With PBEsol+DMFT, we obtain for Mn₂Ni₄Zn₃ (space group C2/m, #12) a largest lasting moment of a d shell in the paramagnet of 3.264 μB and a largest instantaneous moment of a d shell of 3.453 μB.
Calculations on Mg3Zn3S4Se2 (space group Cm) with evGW0@r²SCAN yield a computed widest gap near the Fermi level of 3.819 eV and a computed gap between filled and empty levels of 3.819 eV.
Calculations on the HfZrCoSi₂(010) surface (space group C2/m, #12) (7.7 Å thick film) with r²SCAN yield a work function of 4.30 eV.
With HISS, we obtain for the Ta₃Nb₄Mn(110) surface (space group P4/mmm, #123) (6.8 Å thick film) (remark: doubtful: the cells may be in different spin or electronic states, so their differences needn't come from the stated change) a density of states within about 0.2 eV of the Fermi level of 0.622 states/eV per atom.
Calculations on the Ba_Sr defect in SrY₂Al₉ (space group R3̄m, #166) (substitution level 1/4) with LDA yield a density of states within about 0.4 eV of the Fermi level of 0.452 states/eV per atom.
Calculations on the Pt_Co defect in Y₂Co₂Zn (space group Immm, #71) (substitution level 1/12) with r²SCAN yield a lattice constant a of 4.201 Å, a lattice constant b of 5.332 Å, a lattice constant c of 8.280 Å, a mean distance from the doped site to its nearest neighbour of 2.555 Å and a change in volume per atom of 2.684 %.
Calculations on the Pt_Cu defect (site 3 of 3) in NiCu₂Zn₃ (space group P3̄m1, #164) (substitution level 1/12) with PBEsol yield a density of states within about 0.4 eV of the Fermi level of 0.357 states/eV per atom.
Calculations on the Sn₃Ge₂Si(100) surface (space group I4̄m2, #119) (8.6 Å film with H-terminated surfaces) with PBEsol+D3 (remark: doubtful: it includes the strain energy of another functional's geometry) yield a surface energy relative to the bulk and H2 molecules of 0.481 J/m².
Calculations on the ordered Hf₂.₅Zr₀.₅Co₂(110) surface (space group P4/mmm, #123) (4.4 Å thick film) with r²SCAN yield a net magnetic moment of 0.03 μB/atom.
Calculations on K2MgH4 (space group I4/mmm) with HSE06 yield a lattice constant a of 4.019 Å, a lattice constant c of 13.55 Å, a density of 1.617 g/cm³, a mean distance to the nearest neighbour of 2.231 Å and a shortest distance between two atoms of 1.999 Å. In experiments on K2MgH4 (I4/mmm), a = 4.036, c = 13.592 Å (diffraction).
Calculations on Ti₃CuAl₂ (space group P2/m, #10) with r²SCAN yield a density of states within about 0.4 eV of the Fermi level of 0.906 states/eV per atom.
Calculations on the Nb₂CrRu(110) surface (space group P4/mmm, #123) (8.7 Å thick film) with r²SCAN (remark: doubtful: the cells may be in different spin or electronic states, so their differences needn't come from the stated change) yield a surface energy of 2.81 J/m2.
With r²SCAN, we obtain for the Mg₅Au₃(100) surface (space group I4/mcm, #140) (10.6 Å thick film) a density of states within about 0.2 eV of the Fermi level of 0.372 states/eV per atom.
With PBEsol, we obtain for the v_Ta⁰ defect (site 2 of 2) in ordered Ta₀.₇₅Nb₀.₂₅Co₃ (space group Cmmm, #65) (supercell of 32 atoms) a mean outward shift of the defect site's first shell of neighbours of -0.105 Å and a largest shift of a host atom of 0.115 Å.
Calculations on the FeZn₂(001) surface (space group Cmcm, #63) (10.5 Å thick film) with HSE06 yield a computed band gap of 0.00 eV.
With r²SCAN, we obtain for the (100) surface of Ta2Ru5As (space group Pbam) (13.5 Å film) a work function of 4.22 eV.